Calculated properties

## CaCd4Sr5 (P4/mmm)
SevenNet-0 (machine-learned potential) results
mean atomic volume: 36.9 Å3/atom

## AuNiS2 (P2/c)
PET-OMat-S (machine-learned potential) results
mean atomic volume: 17.4 Å3/atom

## In2AlPAs2 (Pm), +2% uniaxial strain along [001]
PBEsol results
mean atomic volume: 25.7 Å3/atom

## Be2Ge (Fm-3m)
PBEsol results
mean atomic volume: 12.6 Å3/atom

## CdMg5S5Se (P3m1)
r2SCAN results
mean atomic volume: 23.6 Å3/atom

## CGe8Si (R3m)
r2SCAN results
mean atomic volume: 20.4 Å3/atom

## FeGe2O6Pt (Cmmm)
PBE+U results
mean atomic volume: 10.8 Å3/atom

## In5N2Sb3 (Imm2), +0.8% uniaxial strain along [010]
PBEsol results
mean atomic volume: 23.1 Å3/atom

## Cu2HgSnTe4 (C2)
BEEF-vdW results
mean atomic volume: 32.2 Å3/atom

## AsTeU (P4/nmm), +1.5% biaxial strain in the (001) plane
AM05 results
mean atomic volume: 23.9 Å3/atom
experiment: unstrained AsTeU (P4/nmm): volume = 25.36 Å³/atom (diffraction)

## LiGaSTe (Cc)
PET-MAD-S 1.6 (machine-learned potential) results
mean atomic volume: 24.6 Å3/atom

## BaFeLa2S5 (I4/mcm), spins alternating (101) planes
HSE06 results
mean atomic volume: 24.3 Å3/atom

## Cu2ScZn (P4/mmm), P4/mmm order with 67% unlike pairs
r2SCAN results
mean atomic volume: 15.1 Å3/atom

## In5GaP4Sb2 (Pmm2), +0.8% biaxial strain in the (010) plane
r2SCAN results
mean atomic volume: 27.9 Å3/atom

## Ti2Mo2C3 (R-3m)
PET-OMat-S (machine-learned potential) results
mean atomic volume: 11.5 Å3/atom

## Na2Se3Si (Cmc21), +1% biaxial strain in the (001) plane
PBEsol results
mean atomic volume: 27.9 Å3/atom